crystal	space group	theory	computed energy band gap [eV]	expt.
rhombohedral KGeP	No. 160	r2SCAN+rVV10	1.00	-
BeO	F-43m	HSE06	8.70	BeO (wurtzite, P63mc): band gap 10.6 eV
tetragonal Cs$_2$MgHfO$_4$	No. 82	HSE06	5.16	-
monoclinic GeNb$_2$O$_6$	No. 9	HSE06	2.69	-